First-principles data

We ran r2SCANh on Ca4TiN4 [P-1, #2] and found that its calculated minimum direct band gap is 2.628 eV.
When In2SeS [Cm] is calculated with HSE06+D3 (remark: doubtful: it relaxed to a cell whose proportions differ from the given one's by over 8%), the calculated minimum direct band gap is 2.347 eV, the shear modulus (VRH average) is 14.58 GPa, the VRH-averaged elastic modulus E is 35.84 GPa and the Hill-averaged Poisson ratio is 0.229.
We ran DFT (LDA) on In4Al3Sb7 [R3m] (remark: doubtful: the gap is so narrow that the bands may be crossed or inverted) and found that its calculated minimum direct band gap is 0.058 eV.
We ran hybrid DFT (HSE06) on Li4Sr4As3P [Pm] (at 1 GPa) and found that its calculated minimum direct band gap is 1.727 eV and its reciprocal of the direction-averaged inverse hole effective mass is 0.329 m₀.
When 2H-YCuO2 (-2.4% biaxial strain in the (10-10) plane) is calculated with evGW0@r2SCAN, the calculated minimum direct band gap is 3.903 eV.
We ran DFT (LDA) on ordered Sc0.25In0.5Al0.25N [P4/mmm, #123] and found that its calculated minimum direct band gap is 1.364 eV.
We ran mTASK on Mg3Hg2S5 [I-4m2] (on the lattice of Mg3Hg2Se5) and found that its calculated minimum direct band gap is 1.808 eV.
When Pb6S2SeTe3 [C2/m] (+0.75% biaxial strain in the (001) plane) is calculated with MN12-SX, the calculated minimum direct band gap is 1.352 eV and the median photon energy hν for optical transitions is 3.078 eV.
We ran DFT (r2SCAN) on ordered GaAs0.875Sb0.125 [I-42m, #121] and found that its calculated minimum direct band gap is 0.744 eV.
When ordered In0.5Al0.5N [C2/m, #12] is calculated with HSE06@PBE, the calculated minimum direct band gap is 3.030 eV. Experiment gives In0.5Al0.5N (alloy, wurtzite, P63mc) an optical gap of 2.56 eV (film, sputtered on sapphire, degenerate n-type 10^20-10^21 cm-3, Burstein-Moss shifted).
We ran GW (G0W0@HSE06) on C8H10N2O6 [P1] (at 1.5 GPa) and found that its calculated minimum direct band gap is 6.482 eV.
When In2Ge2O5 [P-3m1] is calculated with GW (G0W0@r2SCAN), the calculated minimum direct band gap is 0.857 eV and the median photon energy hν for optical transitions is 4.893 eV.
We ran HLE17 on AgInSe2 [P42/m, #84] (-1% uniaxial strain along [100]) and found that its calculated minimum direct band gap is 3.074 eV. As measured, unstrained AgInSe2 (I-42d) has a band gap of 1.18 eV.
When TiSe3 [Cmcm] (+2.4% biaxial strain in the (010) plane) is calculated with TASK, the calculated minimum direct band gap is 0.512 eV.
We ran HSE06@PBE on GaAl5As6 [Pmm2] and found that its calculated minimum direct band gap is 2.068 eV.
We ran GLLB-SC on MgAgAlSe3 [Cm, #8] (-1% uniaxial strain along [010]) and found that its calculated minimum direct band gap is 2.304 eV.
We ran hybrid DFT (HSE06) on ordered Mg0.2Zn0.8S0.8Te0.2 [Imm2, #44] and found that its calculated minimum direct band gap is 2.179 eV.
When C26H12Se8 [P-1, #2] (on the lattice of C26H12S8) is calculated with rVV10, the calculated minimum direct band gap is 1.128 eV.
When C27H22N2O [P-1, #2] is calculated with DD-r2SCANH, the calculated minimum direct band gap is 3.615 eV.
When Zn2Sn2As3P [C2] is calculated with hybrid DFT (HSE06), the calculated minimum direct band gap is 0.915 eV.
When triclinic tetrathiafulvalene (C6H4S4) (at 1 GPa) is calculated with HSE06+D3(BJ), the calculated minimum direct band gap is 2.514 eV.
We ran LC-ωPBE on lonsdaleite Si and found that its calculated minimum direct band gap is 6.302 eV and its median photon energy hν for optical transitions is 9.229 eV. In experiments on Si (diamond structure, Fd-3m), the smallest direct gap is 3.35 eV (at Gamma point).
We ran evGW@r2SCAN on ordered Hf0.5Ti0.5O2 [I-4m2, #119] and found that its calculated minimum direct band gap is 5.300 eV.
We ran HSE06+D3 on ZrS3 [Cmcm, #63] (at 1.5 GPa) and found that its calculated minimum direct band gap is 1.778 eV and its reciprocal of the direction-averaged inverse hole effective mass is 0.971 m₀. In the lab, ZrS3 (P21/m) at ambient pressure shows a hole mass of 0.87 m_e (along b, nano-ARPES). In the lab, ZrS3 (ZrSe3 type, P21/m) at ambient pressure shows a smallest direct gap of 2.57 eV (single crystal, E perpendicular to b, optical absorption).
We ran r2SCANh on 87R-SiC [R3m] and found that its calculated minimum direct band gap is 4.155 eV. In the lab, SiC (3C, F-43m) shows a smallest direct gap of 5.8 eV (X5v-X1c critical point transition, assigned with band calculation, reflectivity).
We ran hybrid DFT (HSE06) on SnC9Si2 [P-4m2, #115] (+3.6% uniaxial strain along [110], other dimensions held) and found that its calculated minimum direct band gap is 0.904 eV.
We ran DFT (PBEsol) on Sr4ZnCdSi4O2S12 [P-4] (+2% uniaxial strain along [100]) and found that its calculated minimum direct band gap is 3.243 eV.
When rhombohedral YOCl is calculated with HSE06+D3, the calculated minimum direct band gap is 6.314 eV, the shear modulus (VRH average) is 17.93 GPa, the VRH-averaged elastic modulus E is 46.37 GPa, the elastic stiffness c11 is 130.6 GPa, the elastic stiffness c12 is 43.00 GPa and the elastic stiffness c13 is 11.48 GPa.
We ran hybrid DFT (HSE06) on K2HgSiSe4 [I-42m, #121] (on the lattice of K2HgGeSe4) and found that its calculated minimum direct band gap is 2.856 eV, its shear modulus (VRH average) is 10.03 GPa, its VRH-averaged elastic modulus E is 25.85 GPa, its elastic stiffness c11 is 33.41 GPa, its elastic stiffness c12 is 12.26 GPa and its elastic stiffness c13 is 6.29 GPa.
When ordered Mg0.5Cd0.5Se [P-4m2, #115] is calculated with DFT (r2SCAN), the calculated minimum direct band gap is 1.926 eV.
We ran hybrid DFT (HSE06) on Sn2Ge3S2Se3 [R3m] and found that its calculated minimum direct band gap is 0.566 eV.
When CSe2 [Pa-3, #205] is calculated with evGW0@r2SCAN, the calculated minimum direct band gap is 4.798 eV.